Simulation summary

gamma-Nb4N3 (I4/mmm) / r2SCAN meta-GGA / density 8.25 g/cm³ / energy above competing phases 79 meV/atom / cohesive energy 6.85 eV/atom / states at Fermi level 0.35 per eV per atom; vs observed: NbN0.75 (alloy, tetragonal, I4/mmm): density 8.32 g/cm³ (300 K, 42.9 at.% N)
Ga3CuHf2(111) surface (Cm) / r2SCAN meta-GGA / surface energy 1.6 J/m2
CaNdAlO4 (I4mm) / HSE06 hybrid DFT (remark: 4f levels left out) / computed least direct gap 5.21 eV
Zn2Si3O8 (P4_332) / HSE06, on the structure from r²SCAN, of the electrons alone, at long wavelengths / refractive index in HSE06 1.774 / birefringence in HSE06 0.000
β-AlLi5O4 / r2SCAN meta-GGA / lattice thermal conductivity in its best direction at 300 K by the Boltzmann equation in r2SCAN 10.37 W/(m K)
antiperovskite PbLa3C / r2SCAN meta-GGA / density 7.34 g/cm³ / energy above competing phases -31 meV/atom / cohesive energy 5.03 eV/atom / states at Fermi level 0.49 per eV per atom
Ti6ON5 (C2/m) / r2SCAN meta-GGA / phonon-limited resistivity at 300 K along the best direction in r2SCAN 31.54 μΩ cm / ratio of the highest to the lowest resistivity by direction in r2SCAN 1.71 / phonon-limited resistivity at 77 K by Ziman's formula in r2SCAN 2.52 μΩ cm / rise of the phonon-limited resistivity with temperature at 300 K in r2SCAN 0.439 % per K / Drude lifetime of the electrons at 300 K in r2SCAN 5.4 fs / plasma energy in r2SCAN 4.92 eV
ZnCuAgSiTe4 (I-4) / r2SCAN meta-GGA / density 5.71 g/cm³ / energy above competing phases 1 meV/atom / cohesive energy 2.98 eV/atom
Hg4In5Te (C2/m) / r²SCAN+rVV10, from the Fermi surface / mean plasma frequency 6.17 eV
baddeleyite-type HfO2 / r2SCAN meta-GGA / highest vibration at Γ, without the longitudinal shift 770 cm⁻¹ / scattering efficiency of the strongest Raman line between 120 and 400 cm⁻¹ 38.2 10⁻⁹ per cm and steradian / share of the strongest Raman line between 120 and 400 cm⁻¹ in the spectrum's area 8 % / scattering efficiency of all the Raman lines between 120 and 400 cm⁻¹, longitudinal ones aside 203.5 10⁻⁹ per cm and steradian; vs observed: highest zone-centre phonon 773 cm⁻¹ (Raman scattering)
Al2Ca4Si2O11 (Cc), temperature: 300 / HSE06 hybrid DFT / lattice thermal conductivity along c at 300 K by the Boltzmann equation in HSE06 2.07 W/(m K)
SnHgRb2S4 (C2) / DD-RSH-CAM with spin-orbit coupling / computed band gap 3.7 eV
Sb2TeSe2 (R-3m), temperature: 300, bands: hse06, doping: 19 / Boltzmann transport at a constant relaxation time (r²SCAN's bands fitted to HSE06's, with spin-orbit coupling) / Seebeck coefficient with 10¹⁹ electrons per cm³ at 300 K from the bands alone -168 μV/K / conductivity mass with 10¹⁹ electrons per cm³ at 300 K 0.20 mₑ / complexity factor with 10¹⁹ electrons per cm³ at 300 K 2.2 / peak power factor with electrons at 300 K for 10 fs 9.2 μW/(cm K²) / peak power factor with electrons at 300 K for 10 fs along the best axis 11.6 μW/(cm K²) / ratio of the best axis's peak power factor with electrons at 300 K to the worst axis's at that doping 2.6
CdCa4Se5 (R3m) / r2SCAN meta-GGA / bulk modulus 37 GPa
AlPtLu (Pnma) / r2SCAN meta-GGA / shear modulus 44 GPa / Young's modulus 118 GPa
AgBS2 (I-42d) / ensemble Monte Carlo (on r²SCAN's valleys corrected by HSE06) / fall of the electrons' velocity between the field of its maximum and twice that field 24 % / maximum drift velocity of electrons 1.67 10⁷ cm/s / field at which electrons reach 90% of their maximum velocity 59 kV/cm / electron mobility along the field by Monte Carlo 420 cm²/(V s) / field at the electrons' peak velocity 83 kV/cm / mean energy of electrons at 100 kV/cm 0.330 eV
NbLuN2 (Pnma) / r2SCAN meta-GGA / net magnetic moment 0.0 μB/atom
La6In2O (Fm-3m) / GGA-PBEsol / shear modulus 27 GPa / Young's modulus 66 GPa
Cu2SrGeS4 (P3_221) / an optimally tuned hybrid with spin-orbit coupling / computed band gap 2.7 eV; vs observed: Cu2SrGeS4 (trigonal): band gap 2.8 eV
ScZnKTe3 (Cmcm) / HSE06 hybrid DFT / computed band gap 1.7 eV
Hf8N5(201) surface (P-4m2) / r2SCAN meta-GGA / surface energy 2.2 J/m2
HfOS (P213) / r2SCAN meta-GGA / volume 15 Å³/atom
TiCa4N4 (P-1) / TASK / computed excess of the least direct gap over the band gap in TASK 0.07 eV
PtTe (P4_2/mmc) / r2SCAN meta-GGA (remark: without scattering by electrons) / lattice thermal conductivity along a at 300 K by the Boltzmann equation in r2SCAN 20.81 W/(m K) / lattice thermal conductivity along b at 300 K by the Boltzmann equation in r2SCAN 20.81 W/(m K) / lattice thermal conductivity along c at 300 K by the Boltzmann equation in r2SCAN 15.25 W/(m K) / mean lattice thermal conductivity with one isotope of each element at 300 K by the Boltzmann equation in r2SCAN 19.20 W/(m K) / lattice thermal conductivity in its best direction at 300 K by the Boltzmann equation in r2SCAN 20.81 W/(m K)